Formula; Symmetry; Case; Functional; Remark; Result; observed
Au1 Fe2 Zr3; P4/mmm; -; EAM (force field); without LO-TO splitting; highest phonon wavenumber at q = 0 (without LO–TO splitting) 236 1/cm; -
Al1 Au3 O6; C2/m; -1% strain applied along the [010] axis; HLE17; -; calculated energy band gap 0.97 eV; -
O4 Ti2 Zn1; Cmcm; -; r2SCAN; -; average volume per atom 9.9 Å³/atom; -
Cd1 Pb6 S7; I4/mmm; -; PBEsol; -; average volume per atom 24.9 Å³/atom; -
Be1 C1 N2; I-42d; (001)-plane biaxial strain: +0.75%; HSE06; -; average volume per atom 9.6 Å³/atom; -
Br1 H1 Se1 Ti1; R3m; using the HfSeHBr cell parameters; r²SCAN+D3(BJ); -; "isotropic shear modulus μ (Hill approximation) 16.52 GPa; E_Hill 40.36 GPa; C11 91.90 GPa; C12 41.82 GPa; C13 -0.65 GPa"; -
Al1 As8 Ga4 In3; Pm; -; r²SCAN+rVV10; doubtful: it includes the strain energy of another functional's geometry; ΔEf -0.39 eV atom⁻¹; -
Mg5 Zr3; I4/mmm; -; r2SCAN; -; average volume per atom 22.1 Å³/atom; -
F3 Fe1 H6 O3; R3m; -; PBEsol; "not the ground state; doubtful"; average volume per atom 9.6 Å³/atom; -
WAlO4; C2/m; +2.4% biaxial strain in the (001) plane; PBEsol; -; average volume per atom 10.2 Å³/atom; unstrained WAlO4 (C2/m): volume = 9.78 Å³/atom (diffraction)
Co1 H5 Sr2; I4mm; -; LDA; -; calculated direct gap Eg,dir 0.437 eV; -
Al1 As3 Ga3 N1; R3m; -; PBEsol; -; average volume per atom 19.9 Å³/atom; -
Ge1 Mg6 O8; Fm-3m; (001)-plane biaxial strain: +1.6%; mTASK; doubtful; direction-averaged hole mass mh (harmonic mean) 1.482 m0; -
YSc2In2N5; R3m; +0.5% uniaxial strain along [0001]; r2SCAN; -; "unit-cell parameter a 3.297 Å; c-axis lattice parameter 40.19 Å; volumetric mass density 6.299 g cm⁻³; ⟨dNN⟩ 2.312 Å; minimum first-shell distance around In 2.329 Å; longest In bond length in the first coordination shell 2.348 Å"; -
Ir1 La2 O5; I4/m; (100)-plane biaxial strain: -0.8%; PBEsol; -; "density of electronic states g(E) within roughly 0.4 eV on either side of the Fermi level 0.563 states/eV per atom; energy relative to the unstrained structure 1.476 meV/atom; average in-plane stress (σxx + σyy)/2 (tensile > 0) -1.998 GPa"; -
O6 Pt3 Tc1; Cmmm; (010)-plane biaxial strain: -1.5%; r2SCAN; -; "longest O bond length in the first coordination shell 2.518 Å; (010) out-of-plane strain 1.508 %"; -
Co1 Rh3 Sc2 Sn2; Fmmm; uniaxial strain ∥ [100]: +3%, transverse dimensions constant; r2SCAN; -; "density of electronic states g(E) within roughly 0.2 eV on either side of the Fermi level 0.520 states/eV per atom; uniaxial tensile stress (negative in compression) 6.069 GPa"; -
B3 Re1 U1; P63/mmc; -; HSE06; -; calculated energy band gap 0.00 eV; -
CrSn2O6; P42/mnm; -2.4% uniaxial strain along [110]; v2-sregTM; -; "onset energy of strong light absorption (abs. coeff. 10/μm) 1.712 eV; R at 589 nm 17.98 %; refractive index at 589 nm 2.320; 589 nm extinction coefficient 0.541; refractive index at 193 nm 1.883; 193 nm extinction coefficient 1.222"; -
Al1 Cd3 Ni4; I4/mmm; -; WC; -; density of electronic states g(E) within roughly 0.2 eV on either side of the Fermi level 0.593 states/eV per atom; -
Mg1 Se2 Zr1; P63/mmc; -; MACE-MPA-0+D3(BJ) (machine-learned potential); -; average volume per atom 19.8 Å³/atom; -
β-BaCu2S2; -; -1.5% strain applied along the [110] axis; r2SCAN; -; average volume per atom 19.0 Å³/atom; unstrained BaCu2S2 (Pnma): volume = 19.51 Å³/atom (diffraction)
Br4 Ge1 Rb2; I4/mmm; -; PBEsol; -; Debye temperature derived from elastic moduli 147.4 K; -
C10H8BrN3O2; P21/m; -; HSE06+D3(BJ); -; "calculated direct gap Eg,dir 3.339 eV; direction-averaged hole mass mh (harmonic mean) 4.362 m0"; -